Simulation summary

[r2SCAN+rVV10] Ca4Se3S (Pm-3m): shear modulus = 39 GPa, elastic modulus = 95 GPa
[r2SCAN] Hf5Ge2Si3O20 (I-4): volume = 10.0 Å3/atom
[r2SCAN] Cu3GeS4 (I-42m): shear modulus = 34 GPa, elastic modulus = 90 GPa
[a search for hops corrected in HSE06 (with a learned potential, which alone relaxed some or all structures)] FeLi2SiO4 (Pmn2_1): Li vacancy migration barrier along the lowest-energy path (HSE06) = 0.76 eV
[r2SCAN] SnAg3Ge4P6 (I-42m), neutral Ag vacancy, silver-rich environment: E_form = 1.15 eV
[r2SCAN] Nb2O3 (P-1): magnetic moment = 0.00 μB/atom
[HSE06] MgGdBO4 (Pnma): calculated minimum direct energy gap = 7.01 eV
[the study of a defect (r2SCAN+rVV10, against HSE06's band edges, with one trapped carrier's self-interaction removed)] PaOI3 (Cmcm), Zr on Pa's site: E_form (mid-gap Fermi level, growth conditions favoring the defect) = 0.74 eV
[r2SCAN] Ti23Ca8Sr16TeO72 (P1): volume = 11.8 Å3/atom
[HSE06] ZnIn2SnAs4 (I-42m): calculated band gap = 0.49 eV
[r2SCAN] sodalite-type Al6Ca4O13: r2SCAN electronic dielectric constant = 2.60
[RPBE] Sn8Zn8Au7Ir (P-42m), (112) slab (remark: relaxed again to a volume 8% larger than its try's): E_ads(H) from RPBE = -0.35 eV, E_ads(S) from RPBE = -0.21 eV, RPBE adsorption energy difference E_ads(H) − E_ads(S) = -0.14 eV
[r2SCAN] FeV2 (I4/mmm): shear modulus = 80 GPa, elastic modulus = 200 GPa
[r2SCAN+rVV10] SrCaSe2 (R-3m): crystal density = 4.22 g cm⁻³, ΔE vs. competing phases = 10 meV per atom, E_coh per atom = 4.74 eV per atom
[r2SCAN] Pd3Bi3O11 (Pn-3): formation energy = -0.88 eV per atom
[r2SCAN+rVV10] Be2TeSe (I-42d): volume = 19.6 Å3/atom
[r2SCAN] Pt3Mg2Ba (P6/mmm): magnetic moment = 0.00 μB/atom
[the study of doping limits (r2SCAN, against HSE06's band edges)] famatinite-type GaIn3As4: p-type Fermi level limit above Ev = -0.60 eV, n-type doping limit below the CBM = -1.08 eV
[r2SCAN] Al2MgGeO6 (R3): shear modulus = 137 GPa, elastic modulus = 343 GPa
[r2SCAN] Ta4HfSc3Ba8O24 (Pm-3m): bulk modulus B = 168 GPa
[r2SCAN+rVV10] OsMg19S20 (Pmmm): bulk modulus B = 84 GPa
[r2SCAN] Ta7WSi16 (P222): volume = 14.5 Å3/atom
[r2SCAN+rVV10] Au2Sr (P6/mmm): formation energy = -0.74 eV per atom
[r2SCAN0] Ca7LiTe8F48 (I4mm): formation energy = -2.84 eV per atom
[r2SCAN] Nb3CaO6 (Immm): magnetic moment = 0.00 μB/atom
[r2SCAN] BiBe2Ni4Co (P4/nmm): crystal density = 8.55 g cm⁻³, ΔE vs. competing phases = 95 meV per atom, E_coh per atom = 4.29 eV per atom, density of states at the Fermi level = 0.55 per eV per atom
[HSEsol] Zn2Te3O8 (C2/c): calculated band gap = 4.80 eV; vs experimental value: band gap = 3.75 eV (single crystal, optical absorption)
[r2SCAN] TiPt2Zn (P4/mmm), (111) surface: E_vac − EF = 4.44 eV
[r2SCAN+rVV10] CdInAsTe (R3m), neutral In vacancy, In-rich: E_form = 3.92 eV
[r2SCAN+rVV10] Bi4CaO9 (P2/c), (010) slab (remark: edges about 1.7 eV higher on a face of like energy): semilocal EA = 6.03 eV, semilocal ionization energy = 7.43 eV
[r2SCAN+rVV10] AlIn3Cu4Se8 (P1): magnetic moment = 0.00 μB/atom
[r2SCAN+rVV10] NaCu3Zn2Sn2Se8 (P-4): calculated band gap = 0.32 eV